Computed values

We ran HSE06 on Sr2CuO3 (space group No. 71) (under uniaxial strain of +2% in the [001] direction) and found that its atomic volume is 14.6 Å^3/atom. In the lab, unstrained Sr2CuO3 (Immm) shows a volume of 14.54 Å³/atom (diffraction). We ran PBEsol on ScGaZnO4 (space group No. 160) and found that its atomic volume is 11.2 Å^3/atom. We ran HSE06 on CdHg4Te5 (space group No. 160) and found that its atomic volume is 35.3 Å^3/atom. When Ti3Mo3PtAl (space group No. 146) is calculated with LDA, the atomic volume is 14.9 Å^3/atom. We ran r2SCAN+rVV10 on ZrSiTe (space group No. 129) and found that its atomic volume is 22.4 Å^3/atom. In experiments on it, the volume is 21.66 Å³/atom (295 K, diffraction). We ran AM05 on CdHgS2 (space group No. 115) and found that its atomic volume is 25.6 Å^3/atom. We ran B3LYP on LuMoO4Cl (space group P-1) and found that its atomic volume is 17.4 Å^3/atom. When TiMo3Si2C6 (space group No. 156) (under uniaxial strain of +0.75% in the [0001] direction) is calculated with PBEsol, the atomic volume is 11.9 Å^3/atom. We ran PET-OMat-S (machine-learned potential) on CaAl2Si2-type BaCd2As2 and found that its atomic volume is 28.5 Å^3/atom. We ran rev-vdW-DF2 on In2Al (space group No. 140) and found that its atomic volume is 24.4 Å^3/atom. We ran HISS+SOC on MgSnBr6 (space group No. 148) ((0001) in-plane biaxial strain of +3%) and found that its atomic volume is 29.7 Å^3/atom. We ran r2SCAN on Sc2S3 (space group R-3c) (+0.8% biaxial strain in the (11-20) plane) and found that its atomic volume is 21.4 Å^3/atom.